Computed values

* RbUOBr4 (C2/m): HSE06 hybrid DFT computed least direct gap 3.23 eV
* Mn6CoRu (Cmmm): r2SCAN meta-GGA states at the Fermi level 0.35 per eV per atom
* La2IrPdP2O2 (P-4m2): r2SCAN meta-GGA nearest neighbours (Ir–P) 2.38 Å, nearest neighbours (La–O) 2.38 Å, nearest neighbours (Pd–P) 2.38 Å
* C18H12Br2N2Pd (P-1): r2SCAN+rVV10 electrons per atom (filled shells, C 2p) 2.8, band centre from the valence band top (filled shells, C 2p) -5.10 eV, electrons per atom (filled shells, Br 4p) 5.5, band centre from the valence band top (filled shells, Br 4p) -1.22 eV
* YZrNbN3 (P2_1/m): r2SCAN meta-GGA field gradient Vzz (Nb) -2.37 ×10²¹ V/m², field gradient's asymmetry (Nb) 0.55, quadrupole coupling size (Nb) 18.3 MHz, highest NQR line (Nb) 2.98 MHz
* C8H10N4O2 (P-1): r2SCAN meta-GGA r2SCAN gap without the coupling 1.86 eV
* Nb2Ru3Sn2 (R3m): r2SCAN meta-GGA bulk modulus 204 GPa
* Cs3AsTe3 (C2/m): r2SCAN+rVV10 nearest neighbours (As–Te) 2.61 Å, nearest neighbours (Cs–Te) 3.63 Å
* Mg2Ni3Sn (P6_3/mmc): r2SCAN meta-GGA width of hyperbolic range 0.00 eV, mean interband ε2 from 800 to 2500 nm 52
* cubic K2TeCl6 (Fm-3m): r2SCAN+rVV10 mean Bader charge (K) 0.90 e, mean Bader charge (Te) 1.83 e, mean Bader charge (Cl) -0.60 e
* CaCuScTe2Se (Cmcm): r2SCAN shifted to the HSE06 gap computed onset above band gap 0.41 eV, onset of direct absorption at 10 per μm 2.31 eV, direct absorption at 589 nm 6.4 per μm, efficiency of an ideal solar cell 0.5 μm thick by direct absorption 21.3 %
* CaPd2Al3 (P6/mmm): r2SCAN meta-GGA volume 17.9 Å³ per atom [expt.: volume = 17.88 Å³/atom (293 K, diffraction)]
* Fe3Ni12Ge (P4/mmm): r2SCAN meta-GGA magnetisation 1.13 T, spin polarisation at Fermi level -54 %
* NiRu2Ga3 (Cmmm): r2SCAN meta-GGA field gradient Vzz (Ni) -0.81 ×10²¹ V/m², field gradient's asymmetry (Ni) 0.54, quadrupole coupling size (Ni) 3.16 MHz, highest NQR line (Ni) 1.66 MHz, field gradient Vzz (Ru) 0.15 ×10²¹ V/m², field gradient's asymmetry (Ru) 0.94
* Ca2MgCu3As4 (P-4m2): r2SCAN meta-GGA plasma frequency 4.55 eV, rms Fermi velocity 10.6 ×10⁵ m/s, resistivity times mean free path 27.7 ×10⁻¹⁶ Ω m², lowest plasma frequency 0.50 eV, highest plasma frequency 5.57 eV, resistivity times mean free path along best axis 18.6 ×10⁻¹⁶ Ω m²
* low-temperature tetragonal (LTT) Nd2NiO4: r2SCAN+U electron mass (in the ab plane) 0.60 m_e, electron mass (along c) 0.82 m_e